At the DFT (PBEsol) level, monoclinic MgAg$_{2}$SiS$_{2}$Se$_{2}$ in C2, #5 shows a lowest Γ-point phonon frequency excluding acoustic modes (imaginary reported as negative) of 41.16 cm⁻¹.

According to PET-OMat-S (machine-learned potential), Ba2Pd3Bi3 in Immm has a formation energy per atom of -0.61 eV per atom.

According to hybrid DFT (HSE06), UPdSn in P6/mmm has a formation energy per atom of -0.51 eV per atom.

At the DFT (r2SCAN) level, triclinic Cu$_{2}$HPS$_{4}$ in P1, #1 shows an electron effective mass m* of 0.52 m_e.

According to DFT (PBEsol), monoclinic Sr$_{3}$CaMg$_{4}$O$_{8}$ in Pm, #6 has a computed VBM–CBM gap of 3.03 eV.

At the DFT (r2SCAN) level, rhombohedral Y$_{2}$Ta$_{2}$Rh$_{3}$ in R-3m, #166 shows a DOS near E$_{F}$ (about ±0.2 eV) of 0.640 states/eV per atom.

According to hybrid DFT (HSE06), trigonal Sn$_{4}$TiSSe$_{9}$ in P3m1, #156 has a computed smallest direct gap of 1.030 eV and a hole effective mass m$_{h}$* harmonically averaged over directions of 0.694 m_e.

According to BEEF-vdW, tetragonal Nb$_{5}$Te$_{4}$ in I4/m, #87 has a DOS near E$_{F}$ (about ±0.2 eV) of 0.626 states/eV per atom.

At the HSE06+D3 level, tetragonal carbon bisulfide (CS$_{2}$) in P4$_{2}$/mnm, #136 ((001) in-plane biaxial strain of +2.25%, no out-of-plane cell relaxation) shows an electron effective mass m* of 1.55 m_e.

According to r2SCAN+D3(BJ), orthorhombic copper(II) metasilicate (CuSiO$_{3}$) in Pmma, #51 (biaxial ε$_{∥}$ = -0.8%, (001) plane) (remark: not the ground state) has an a-axis length of 8.542 Å, a length of lattice vector b of 2.809 Å, a lattice constant c of 4.644 Å, a density of 4.161 g/cm3, an average distance from each atom to its closest neighbor of 1.683 Å and a shortest Si–neighbor distance in the first coordination shell of 1.616 Å. When CuSiO3 (orthorhombic, CuGeO3 type, Pmma) is measured, a = 8.774, b = 2.833, c = 4.636 Å (powder, standard setting, X-ray diffraction, on the paper's own axes).

At the PET-OMat-S (machine-learned potential) level, rhombohedral Fe$_{3}$MnSi$_{4}$ in R3, #146 shows a lowest Γ-point phonon frequency excluding acoustic modes (imaginary reported as negative) of 199.3 cm⁻¹.

According to MS-PBEl, monoclinic CoV$_{2}$S$_{6}$ in C2/m, #12 (remark: doubtful: it includes the strain energy of another functional's geometry) has a formation energy per atom of -0.59 eV per atom.

At the DFT (r2SCAN) level, YSc2O3 in P-3m1 shows a formation energy per atom of -3.11 eV per atom.

According to r2SCAN+D3(BJ), rhombohedral germanium(IV) selenide (GeSe$_{2}$) in R-3m, #166 (fixed HfSe$_{2}$ cell) has a DOS near E$_{F}$ (about ±0.2 eV) of 0.249 states/eV per atom and a mean carrier speed at the Fermi energy of 2.360 10⁵ m/s.

According to mBEEF, rhombohedral PbHg$_{2}$ZnSe$_{4}$ in R3m, #160 (remark: doubtful: it includes the strain energy of another functional's geometry) has a formation energy per atom of -0.34 eV per atom.

At the mTASK level, tetragonal Pb$_{4}$SSe$_{2}$Te in P4mm, #99 shows a hole effective mass m$_{h}$* harmonically averaged over directions of 0.181 m_e.

At the TPSS level, Ta4Nb3 in P6/mmm (on the lattice of Ta4V3) shows a computed VBM–CBM gap of 0.00 eV.

According to DFT (PBEsol), hexagonal Fe$_{6}$AlSi in P-6m2, #187 has a DOS near E$_{F}$ (about ±0.2 eV) of 0.940 states/eV per atom, a spin polarization near the Fermi level of -5.86 %, a maximum local spin moment of 2.012 Bohr magnetons, an E$_{MAE}$ (easy axis > 0) of 0.011 meV per atom, a K$_{MCA}$ (> 0 for an easy axis) of 0.160 MJ/m³ and an orbital contribution to the magnetic moment of the most magnetic element of 0.051 Bohr magnetons.

At the LDA+U level, BaFeSeO6 in #5 (parallel spin alignment) shows a net magnetization of 0.44 μB per atom.

At the DFT (PBEsol) level, Zn3InAlSe6 in R3 shows an elastic constant C$_{13}$ of 22.22 GPa, an elastic constant C$_{33}$ of 95.35 GPa, an elastic constant C$_{44}$ of 20.02 GPa, a median photon energy of the optical transitions of 4.960 eV, a Poisson's ratio ν$_{H}$ in the Hill approximation of 0.277 and a v$_{L}$ (polycrystal) of 3.803 km s⁻¹.

At the MACE-MPA-0 (machine-learned potential) level, Rh2PbAs in Pmc21 shows a lowest Γ-point phonon frequency excluding acoustic modes (imaginary reported as negative) of 59.56 cm⁻¹.

According to DFT (r2SCAN), tetragonal MgPt$_{5}$Pd$_{2}$ in I4/mmm, #139 has an average volume per atom of 15.1 Å³ per atom.

According to r2SCAN+rVV10, SnMoS2Se2 in Pm (at 8 GPa) has an average volume per atom of 19.5 Å³ per atom.

At the hybrid DFT (HSE06) level, CaAsP2 in P-1 shows a θ$_{D}$ from the mean sound velocity of 360.7 K.